How well do first-principles methods describe CaMn3V4O12 (Im-3)?

Lattice constant a. Calculations give 7.374 Å with r²SCAN and 7.433 Å with GGA-PBE. Experiment gives 7.407 Å (cubic AA'3B4O12-type perovskite) and 7.408 Å (powder, X-ray diffraction).